Computed values

| formula | symmetry | system | lab value | functional | remark | result |
|---|---|---|---|---|---|---|
| LaTi2Zn4 | I4/mmm | - | - | PET-OMat-S (machine-learned potential) | - | frequency of the lowest Γ-point optical mode (negative values denote imaginary frequencies) 84.03 cm-1 |
| RbZnAs | P-6m2 | - | - | vdW-DF3-opt2 | - | frequency of the lowest Γ-point optical mode (negative values denote imaginary frequencies) 72.32 cm-1 |
| Li2KRbSe2 | P4mm, #99 | -3% (110) biaxial strain | - | PBEsol | without LO-TO splitting | highest Γ-point phonon frequency 374 cm-1 |
| GaAlN2 | R3m | +3.6% biaxial strain in the (0001) plane | - | HSE06 | - | calculated smallest direct gap 3.403 eV |
| TaNbAsBi | Pc | - | - | OFR2 | - | DOS within ~0.2 eV of E_F 0.225 states/eV per atom |
| Sr2Ca2IBr7 | Cm | - | - | r2SCAN+D3(BJ) | doubtful | electron effective mass m* 0.79 m₀ |
| MgTi | P-6m2 | - | - | TM | - | DOS within ~0.2 eV of E_F 0.758 states/eV per atom |
| CdAgPt2In2 | P-4m2 | - | - | vdW-DF-cx | - | E_form -0.17 eV/atom |
| GeS2 | I-42d, #122 | - | - | PBEsol on HSE06 bands with spin–orbit coupling | - | 300 K electron mobility averaged over x, y and z 16.25 cm2/V·s; electron mobility perpendicular to the c axis at 300 K 13.54 cm2/V·s; electron mobility along the c axis at 300 K 21.66 cm2/V·s; μ_n (∥ stress, 300 K) 13.54 cm2/V·s; μ_n (⊥ stress, avg., 300 K) 17.60 cm2/V·s; hole mobility at 300 K averaged over x, y and z 31.35 cm2/V·s |
| Pt2Se3S | P2/m, #10 | - | - | r2SCAN+D3(BJ) | - | E_form -0.45 eV/atom |
| BiNO2F6 | Cmmm, #65 | - | - | PBEsol+D3(BJ) | doubtful: it relaxed to a cell whose proportions differ from the given one's by over 8% | cell volume per atom 13.6 Å³/atom |
| Pb6Se5Te | C2/m, #12 | - | - | PBEsol | - | E_form -0.50 eV/atom |
| Sc2O2S | P-3m1, #164 | -3% [0001] uniaxial strain | unstrained Sc2O2S (P63/mmc): volume 13.43 Å³/atom (diffraction) | PBEsol | - | cell volume per atom 13.1 Å³/atom |
| stibnite Sb2S3 | - | - | smallest direct gap 1.72 eV (single crystal, optical absorption) | HSE06+D3 | - | calculated smallest direct gap 2.004 eV |
| CdMgO2 | R-3m, #166 | - | - | r2SCAN | - | cell volume per atom 11.2 Å³/atom |
| ReO3 | P6_322, #182 | - | - | r2SCAN | - | DOS within ~0.4 eV of E_F 0.259 states/eV per atom; energy relative to the Pm-3m phase 72.03 meV per atom |
| CaRhO6Cl | P312 | - | - | RS-DDH | - | calculated smallest direct gap 2.521 eV |
| Zr4GeC2As | P-6m2, #187 | - | - | HSE06 | - | E_form -1.05 eV/atom |
| HgLiFrS2 | I-4m2, #119 | sheared by +2.25% between the [110] and [001] axes | - | PBEsol | - | energy relative to the unstrained structure 0.606 meV per atom; shear stress 0.342 GPa |
| Al2TaW5 | P-4m2, #115 | - | - | mBEEF | - | calculated energy band gap 0.00 eV |
| Ca2SnF8 | C2/m | on the lattice of Sr2SnF8 | - | HSE06 | - | calculated smallest direct gap 6.893 eV |
| Ba2Bi2O2Se3 | C2/m | - | - | PBEsol | doubtful | m_h* (harmonic average over directions) 0.556 m₀ |
| Ga3InP2Sb2 | P-4m2, #115 | -1% (001) biaxial strain | - | r2SCAN | - | frequency of the lowest Γ-point optical mode (negative values denote imaginary frequencies) 52.02 cm-1 |
| GeSn4SeTe4 | I4mm, #107 | - | - | r2SCAN | - | E_form -0.22 eV/atom |
| NaCsSeF6 | P312, #149 | -2% (0001) biaxial strain | - | PBEsol | - | frequency of the lowest Γ-point optical mode (negative values denote imaginary frequencies) 47.08 cm-1; mean electronic dielectric constant ε_∞ 2.165; polarization-averaged long-wavelength refractive index 1.471; optical anisotropy Δn (n_e − n_o) 0.001 |
| Al6Pt4NbTa | I4/mmm, #139 | - | - | PBEsol+SOC | - | DOS within ~0.4 eV of E_F 0.349 states/eV per atom |
| CaNaRb2F6 | Fm-3m, #225 | at a pressure of 12 GPa | - | AM05 | doubtful: a missing or small moment may come from starting with too little spin, or none | DOS within ~0.2 eV of E_F 1.754 states/eV per atom |
| BeGeSb2 | I-42d, #122 | - | - | r2SCAN | - | E_form 0.00 eV/atom |
| Al2CuPt3 | P3m1, #156 | +2.4% (0001) biaxial strain | - | r2SCAN | - | unit cell dimension a 2.901 Å; c-axis length 12.42 Å; mass per unit volume 12.89 g/cc; average nearest-neighbor distance 2.546 Å; shortest Cu–neighbor distance in the first coordination shell 2.605 Å; longest center-to-vertex distance in the Cu coordination polyhedron 2.901 Å |
| Al4GaN5 | Immm | -3.6% biaxial strain in the (001) plane, other dimensions held | - | r2SCAN | - | energy relative to the unstrained structure 53.59 meV per atom; average in-plane normal stress (+ tensile, − compressive) -30.48 GPa |
| Al3As2Sb | P31m, #157 | - | - | HSE06 | - | calculated smallest direct gap 1.581 eV |
| Ca2H2O2ClBr | P3m1, #156 | - | - | SevenNet-0 (machine-learned potential) | - | cell volume per atom 17.2 Å³/atom |